DFT results

Crystal & Symmetry & System & Method & Result & experiment \\
\hline
BVO4 & Cmmm & - & rev-vdW-DF2 & lowest optical phonon at the zone centre (negative if imaginary) -458.0 cm⁻¹ & - \\
TiRuO3 & R3c & - & r2SCAN & volume 10.3 Å³/atom & - \\
CdBeSSe & R3m, rhombohedral & - & HSE06 & computed band gap 2.11 eV & - \\
Tl$_4$V$_2$O$_7$ & P$\bar{3}$m1, trigonal & +1% [1$\bar{1}$00] uniaxial strain & PET-MAD-S 1.6 (machine-learned potential) & energy relative to the unstrained cell 0.204 meV/atom; uniaxial stress, positive in tension 0.324 GPa & - \\
Ba3Mn2O8 & R-3m & +1.5% uniaxial strain along [0001] & PBEsol & mean transverse strain -0.484 % & - \\
fluorite-type PtGa$_2$ & Fm$\bar{3}$m, cubic & keeping the PtAl$_2$ lattice & PBEsol & density of states within about 0.2 eV of the Fermi level 0.367 states/eV per atom; mean Fermi velocity 10.92 10⁵ m/s; shear modulus (Hill average) 23.76 GPa; Young's modulus (Hill average) 67.54 GPa; elastic constant C11 165.6 GPa; elastic constant C12 131.7 GPa & - \\
WCrO6 & - & sheet & LDA & computed band gap 0.88 eV & - \\
Pd5TlAs & P4/mmm & -1% uniaxial strain along [100] & PET-OMat-S (machine-learned potential) & volume 16.9 Å³/atom & - \\
Mg2Cd2HgTe5 & R3m & - & PBEsol & electron effective mass 0.06 m_e & - \\
Tb4CrGa6Sn6 & Im-3m & - & PBE & formation energy -0.41 eV/atom & - \\
PbTaTe$_3$ & P6$_3$/mmc, hexagonal & under 1 GPa pressure & PBEsol & volume 28.4 Å³/atom & - \\
ScGaAl2O6 & P-3m1 & - & HSE06 & computed band gap 4.88 eV & - \\
GaBAs2 & P-4m2 & on the lattice of AlBAs2 & revPBE & computed band gap 0.41 eV & - \\
RbO$_4$I & F$\bar{4}$3m, cubic & - & PBE+D3 & volume 24.1 Å³/atom & RbO4I (I41/a): volume = 19.04 Å³/atom (diffraction) \\
KAuC$_2$N$_2$ & R$\bar{3}$, rhombohedral & - & SevenNet-0 (machine-learned potential) & volume 24.3 Å³/atom & volume = 22.41 Å³/atom (diffraction) \\
InGaAl2N4 & Pm & +0.75% biaxial strain in the (010) plane & HSE06@PBE & computed smallest direct gap 2.754 eV & - \\